First-principles data

Q: What does SevenNet-0 (machine-learned potential) give for barium zinc hydride (Ba₂ZnH₆) (space group P3̄m1) (remark: without LO-TO splitting)?
A: The highest Γ-point phonon frequency is 1148 cm-1.

Q: What does PET-MAD-S 1.6 (machine-learned potential) give for Ge₄SSeTe₂ (space group R3m) (under 4.5 GPa) (remark: without LO-TO splitting)?
A: The highest Γ-point phonon frequency is 244 cm-1.

Task: estimate the DFT-HSE06 result for the Hf-Zr-Ga compound HfZrGa (space group P6₃/mmc) (remark: without LO-TO splitting).
Answer: highest Γ-point phonon frequency 196 cm-1

Task: estimate the DFT-PBEsol result for In2SbAlAs4 (space group R3m) (remark: without LO-TO splitting).
Answer: highest Γ-point phonon frequency 329 cm-1

Q: What does DFT-r2SCAN give for francium zinc cadmium iodide (Fr₂ZnCdI₆) (space group P3̄m1) (lattice fixed to that of Fr₂MgZnI₆) (remark: without LO-TO splitting)?
A: The highest Γ-point phonon frequency is 146 cm-1.

Q: What does DFT-HSE06 give for Cd₅Hg₂S₆Se (space group Imm2) (under uniaxial strain of -2% in the [100] direction) (remark: without LO-TO splitting)?
A: The highest Γ-point phonon frequency is 295 cm-1.

Q: What does DFT-r2SCAN give for lithium ruthenium fluoride (LiRuF₆) (space group P312) (remark: without LO-TO splitting)?
A: The highest Γ-point phonon frequency is 655 cm-1.

Q: What does MACE-MPA-0 (machine-learned potential) give for ScZnGaAl (space group Pmmm) (remark: without LO-TO splitting)?
A: The highest Γ-point phonon frequency is 279 cm-1.

Task: estimate the DFT-r2SCAN result for manganese gallium silicide (MnGaSi) (space group I4/mmm) ((001) in-plane biaxial strain of +2%, no out-of-plane cell relaxation) (remark: without LO-TO splitting).
Answer: highest Γ-point phonon frequency 464 cm-1

Q: What does SevenNet-0 (machine-learned potential) give for calcium lanthanum aluminum oxide (CaLa₂AlO) (space group P4/mmm) (remark: without LO-TO splitting)?
A: The highest Γ-point phonon frequency is 240 cm-1.

Q: What does DFT-PBEsol give for BaZrSb₂O₈ (space group P3̄m1) (lattice fixed to that of BaZrP₂O₈) (remark: without LO-TO splitting)?
A: The highest Γ-point phonon frequency is 1071 cm-1.

Q: What does DFT-PBEsol give for lithium barium ruthenium oxide (LiBa₂RuO₆) (space group Fm3̄m) (remark: without LO-TO splitting)?
A: The highest Γ-point phonon frequency is 714 cm-1.

Q: What does r2SCAN+D3(BJ) give for ordered GaTe₀.₅S₀.₅ (space group P6₃mc) (under 2 GPa) (remark: without LO-TO splitting)?
A: The highest Γ-point phonon frequency is 324 cm-1.

Q: What does DFT-PBEsol give for rubidium scandium selenide (RbScSe₂) (space group R3̄m) (remark: without LO-TO splitting)?
A: The highest Γ-point phonon frequency is 271 cm-1.

Task: estimate the r2SCAN+D3(BJ) result for AsAt₃ (space group R3̄) (under 1.5 GPa) (remark: without LO-TO splitting).
Answer: highest Γ-point phonon frequency 184 cm-1

Task: estimate the DFT-HSE06 result for Sc3C2 (space group P-3m1) (at 10 GPa) (remark: without LO-TO splitting).
Answer: highest Γ-point phonon frequency 609 cm-1

Q: What does rVV10 give for Sn₂Bi₂STe₄ (space group R3m) (remark: without LO-TO splitting)?
A: The highest Γ-point phonon frequency is 184 cm-1.

Q: What does r2SCAN+rVV10 give for tin selenide (Sn₂Se₃) (space group P3̄m1) (remark: without LO-TO splitting)?
A: The highest Γ-point phonon frequency is 213 cm-1.

Task: estimate the DFT-PBEsol result for MgAl₂GeO₆ (space group R3) (remark: without LO-TO splitting).
Answer: highest Γ-point phonon frequency 715 cm-1

Q: What does MACE-MPA-0 (machine-learned potential) give for the Zr-Ni-Sn compound Zr₄NiSn (space group I422) (remark: without LO-TO splitting)?
A: The highest Γ-point phonon frequency is 197 cm-1.

In experiments on unstrained HfSe3 (P21/m), the highest zone-centre phonon is 295 cm⁻¹ (298 K, Ag mode, Raman).
Task: estimate the rVV10 result for hafnium selenide (HfSe₃) (space group P2₁/m) (under uniaxial strain of -1.5% in the [010] direction) (remark: doubtful: the smearing may have much effect on the result; without LO-TO splitting).
Answer: highest Γ-point phonon frequency 255 cm-1

Q: What does DFT-PBEsol give for lithium magnesium zinc antimonide (Li₂MgZnSb₂) (space group P4̄m2) (remark: without LO-TO splitting)?
A: The highest Γ-point phonon frequency is 351 cm-1.

As measured, unstrained Sr2TiO4 (I4/mmm) has a highest zone-centre phonon of 578 cm⁻¹ (powder, Raman).
Q: What does DFT-PBEsol give for Ruddlesden-Popper Sr2TiO4 (space group I4/mmm) (+4.5% shear strain between [100] and [001]) (remark: without LO-TO splitting)?
A: The highest Γ-point phonon frequency is 558 cm-1.

Q: What does vdW-DF-cx give for MgPtPd2 (space group P4/mmm) (+2% biaxial strain in the (001) plane) (remark: without LO-TO splitting)?
A: The highest Γ-point phonon frequency is 278 cm-1.

Q: What does rVV10 give for calcium magnesium rubidium iodide (CaMgRb₂I₆) (space group Pm) (remark: without LO-TO splitting)?
A: The highest Γ-point phonon frequency is 223 cm-1.

Q: What does r2SCAN+rVV10 give for TlCdFCl2 (space group P21/m) (remark: without LO-TO splitting)?
A: The highest Γ-point phonon frequency is 352 cm-1.

Task: estimate the DFT-PBEsol result for As₄SiS₈ (space group F4̄3m) (remark: without LO-TO splitting).
Answer: highest Γ-point phonon frequency 465 cm-1

Q: What does DFT-PBEsol give for rubidium lithium zinc fluoride (RbLiZnF₆) (space group P312) (remark: without LO-TO splitting)?
A: The highest Γ-point phonon frequency is 464 cm-1.

Task: estimate the DFT (LDA) result for CsCl-type KH (space group Pm3̄m) (+1.2% (001) biaxial strain) (remark: without LO-TO splitting).
Answer: highest Γ-point phonon frequency 465 cm-1

Task: estimate the DFT-r2SCAN result for the Li-Mg-La-Pd compound LiMgLaPd₂ (space group I4̄m2) (under uniaxial strain of -0.8% in the [100] direction) (remark: without LO-TO splitting).
Answer: highest Γ-point phonon frequency 383 cm-1

Q: What does PET-OMAD-S (machine-learned potential) give for ordered WSi₀.₇₅Ge₁.₂₅ (space group Imm2) (under 15 GPa) (remark: without LO-TO splitting)?
A: The highest Γ-point phonon frequency is 390 cm-1.

Q: What does MACE-MPA-0 (machine-learned potential) give for ScAgO (space group P4/nmm) (on the lattice of LuAgO) (remark: without LO-TO splitting)?
A: The highest Γ-point phonon frequency is 439 cm-1.